DFT results

| Crystal | Symmetry | Case | Method | Remark | Result | lab value |
|---|---|---|---|---|---|---|
| GeSi2C2Sn | Cm | +1.5% biaxial strain in the (100) plane | GGA-PBE | - | d_max from Si to its first coordination shell 2.057 Å; lattice strain perpendicular to the (100) planes -0.590 % | - |
| alpha-SnO | P4/nmm | -0.75% biaxial strain in the (001) plane | PBE+D3(BJ) | - | lattice constant a 3.809 Å; lattice constant c 4.779 Å; theoretical density 6.453 g/cm^3; average nearest-neighbor distance 2.234 Å; smallest first-neighbour distance of tin 2.234 Å; d_max from Sn to its first coordination shell 2.234 Å | unstrained SnO (B10 type, P4/nmm): a = 3.81, c = 4.82 Å; unstrained SnO (tetragonal, P4/nmm): density 6.446 g/cm³ (273 K) |
| Pb2ZrTiO6 | P4mm | - | WC | doubtful: it includes the strain energy of another functional's geometry | formation energy from the elements -2.44 eV atom⁻¹ | - |
| HgTe | Pm-3m | - | PW91 | - | D(E) averaged from about 0.2 eV below to about 0.2 eV above E_F 0.808 states/eV per atom; ⟨v_F⟩ 7.298 10⁵ m/s | - |
| PdNiGe2 | P21/m | - | SevenNet-l3i5 (machine-learned potential) | without LO-TO splitting | highest optical phonon frequency at Γ 249 cm⁻¹ | - |
| CsLiAu2 | P4/mmm | at 2 GPa | GGA-PBE | doubtful | D(E) averaged from about 0.2 eV below to about 0.2 eV above E_F 0.118 states/eV per atom | - |
| SnCd3Se2Te2 | C2/m | - | GGA-PBEsol | - | D(E) averaged from about 0.2 eV below to about 0.2 eV above E_F 0.133 states/eV per atom | - |
| ZnSiSe3 | Cm | at 1 GPa | rVV10 | - | hole conductivity effective mass (directional harmonic mean) 0.501 m_e | - |
| LaRu3GeSi | P6_3/mmc | - | SevenNet-l3i5 (machine-learned potential) | - | atomic volume 17.5 Å3/atom | - |
| CdCuO2 | P4/mmm | - | SevenNet-l3i5 (machine-learned potential) | - | atomic volume 11.8 Å3/atom | - |
| titanium orthosilicate | P2 | +1.2% biaxial strain in the (001) plane | GGA-PBE | doubtful | hole conductivity effective mass (directional harmonic mean) 2.078 m_e | - |
| Fe8Co5Ni3 | P2/m | -0.8% biaxial strain in the (001) plane | EAM (force field) | doubtful: it relaxed to a cell whose proportions differ from the given one's by over 8% | atomic volume 11.4 Å3/atom | - |
| Ti2Ru4NiAl3 | P4mm | - | GGA-PBEsol | doubtful: the k-mesh, or the interpolation on it, may be too coarse | D(E) averaged from about 0.2 eV below to about 0.2 eV above E_F 0.477 states/eV per atom | - |
| Ba2TiSnO6 | P4/mmm | at 4 GPa | CHGNet 0.3.0+D3(BJ) (machine-learned potential) | - | atomic volume 13.3 Å3/atom | - |
| Pb4SnS5 | R-3m | - | HSE | - | theoretical direct gap E_g,dir 0.489 eV | - |
| titanium monoselenide | P6_3/mmc | +2.4% biaxial strain in the (0001) plane | SevenNet-l3i5 (machine-learned potential) | - | ΔE vs. the undeformed cell 8.024 meV per atom; ⟨σ_∥⟩ (tension positive) 2.747 GPa | - |
| CaCuP | P6_3/mmc | +1% biaxial strain in the (0001) plane | GGA-PBEsol | doubtful | ⟨σ_∥⟩ (tension positive) 2.335 GPa | - |
| galena (lead sulphide) | Fm-3m | - | GGA-PBE | - | G_Hill 30.31 GPa; Hill Young's modulus E_H 76.39 GPa; stiffness matrix element C11 125.5 GPa; stiffness matrix element C12 16.77 GPa; stiffness matrix element C44 20.06 GPa | shear modulus 34.3 GPa (treated as isotropic solid), Young's modulus 70.2 GPa (300 K, from measured sound speeds, ultrasonic pulse-echo), C11 126.1 GPa (rock salt, 300 K), C12 28.9 GPa (galena, 298 K), C44 23 GPa (300 K) |
| Pb3ZnTe4 | Cmmm | on the lattice of Cd3ZnTe4 | r²SCAN | - | average nearest-neighbor distance 2.927 Å; average nearest-neighbor distance at the 6-coordinate Pb site 3.083 Å | - |
| BAl5P6 | Cm | - | GFN1-xTB (tight binding) | - | Debye temperature from elastic constants 499.9 K | - |
| lithium formate monohydrate (LiCH3O3) | - | - | PBE+D3(BJ) | without LO-TO splitting | highest optical phonon frequency at Γ 3383 cm⁻¹ | - |
| BiLuO3 | P3m1 | - | PBE+D3 | - | Debye temperature from elastic constants 222.7 K | - |
| PbS2 | I4/mcm | -1% biaxial strain in the (100) plane | SCAN | - | atomic volume 23.3 Å3/atom | - |
| GaB5P3As3 | P3m1 | - | PET-OMat-S (machine-learned potential) | - | incompressibility 124 GPa | - |
| rhombohedral BFO | - | - | mBJ | - | largest local magnetic moment (spin contribution) 3.993 μB | ordered moment 3.7 μB (perovskite, for Fe, neutron diffraction) |
| In2TeS | R-3m | - | PET-OMat-S (machine-learned potential) | - | stiffness matrix element C44 13.42 GPa; VRH Poisson's ratio 0.375; speed of sound (longitudinal, polycrystalline) 3.256 km s⁻¹; S-wave velocity of the polycrystalline material 1.458 km s⁻¹; Debye temperature from elastic constants 163.3 K | - |
| calcium | Im-3m | - | r²SCAN | - | D(E) averaged from about 0.2 eV below to about 0.2 eV above E_F 1.467 states/eV per atom; ⟨v_F⟩ 4.166 10⁵ m/s; stiffness matrix element C11 17.05 GPa; stiffness matrix element C12 17.97 GPa; stiffness matrix element C44 12.14 GPa | - |
| TiSiC2 | R3m | - | MACE-MPA-0 (machine-learned potential) | - | incompressibility 158 GPa | - |
| TiBr2 | P-3m1 | - | PBE+D3(BJ) | - | atomic volume 22.6 Å3/atom | - |
| barium aluminum niobate | P4/mmm | - | LDA | - | electron band mass 0.40 m_e | - |
| SmCo2Ge2 | I4/mmm | -1.6% biaxial strain in the (001) plane | GGA-PBEsol | - | total magnetic moment per atom 1.16 μB/atom | - |
| Ta3AlC2 | P63/mmc | - | RPBE | - | D(E) averaged from about 0.4 eV below to about 0.4 eV above E_F 0.202 states/eV per atom | - |